Calculated properties

## Zr2CoGa3 (P63/mmc)
MACE-MPA-0 (machine-learned potential) results
V/N: 16 Å3/atom

## GaIn₃SSe₃ (Pm)
rVV10 results
V/N: 29 Å3/atom

## NbScSi (P4/nmm)
DFT-PBEsol results
V/N: 18 Å3/atom

## Ni8Cu (I4/mmm)
DFT (r2SCAN) results
V/N: 11 Å3/atom

## AlAuCaGe (R3m)
DFT (r2SCAN) results
V/N: 21 Å3/atom

## In₂MgSr₃ (P2/m)
hybrid DFT (HSE06) results
V/N: 35 Å3/atom

## Li2TlI2Cl (I-42m)
DFT (r2SCAN) results
V/N: 31 Å3/atom

## Mo₇Nb₂TaW (Cm)
MACE-MPA-0 (machine-learned potential) results
V/N: 16 Å3/atom

## AsBi₃Ir₄S₄ (R3)
hybrid DFT (HSE06) results
V/N: 19 Å3/atom

## rock-salt SnTe
optB88-vdW results
V/N: 33 Å3/atom
lab value: volume 31.11 Å³/atom (diffraction)

## Hf2NbTe6 (C2/m)
rVV10 results
V/N: 31 Å3/atom

## GeHfO₈Ti₂ (Immm)
r2SCAN+D3(BJ)-ATM results
V/N: 11 Å3/atom

## Zn2SiO4 (I-42m)
DFT (LDA) results
V/N: 12 Å3/atom
lab value: Zn2SiO4 (R-3): volume 12.46 Å³/atom (diffraction)

## AsGaMg (C2)
r2SCAN+D3(BJ)-ATM results
V/N: 22 Å3/atom

## AlInPSb (R3m)
DFT-PBEsol results
V/N: 27 Å3/atom

## Hf₃InP (Cmcm)
DFT (r2SCAN) results
V/N: 21 Å3/atom

## D019 Ti3Sn (P63/mmc)
DFT (r2SCAN) results
V/N: 18 Å3/atom

## MoV₆ (P1̄)
DFT (r2SCAN) results
V/N: 14 Å3/atom

## AuCo₃Cu₃Sc₂ (Cm)
DFT-PBEsol results
V/N: 13 Å3/atom

## SrPtAgGa2 (P4/nmm)
PET-OMat-S (machine-learned potential) results
V/N: 21 Å3/atom

## orthorhombic CaO₃Zr (Pnma)
hybrid DFT (HSE06) results
V/N: 13 Å3/atom
lab value: volume 12.87 Å³/atom (diffraction)

## LaN₂Sm (P4/mmm)
DFT (r2SCAN) results
V/N: 17 Å3/atom

## chalcopyrite CuInS₂ (I4̄2d)
DFT (r2SCAN) results
V/N: 21 Å3/atom
lab value: volume 21.22 Å³/atom (diffraction)

## CF₂Ti₂ MXene
rev-vdW-DF2 results
V/N: 11 Å3/atom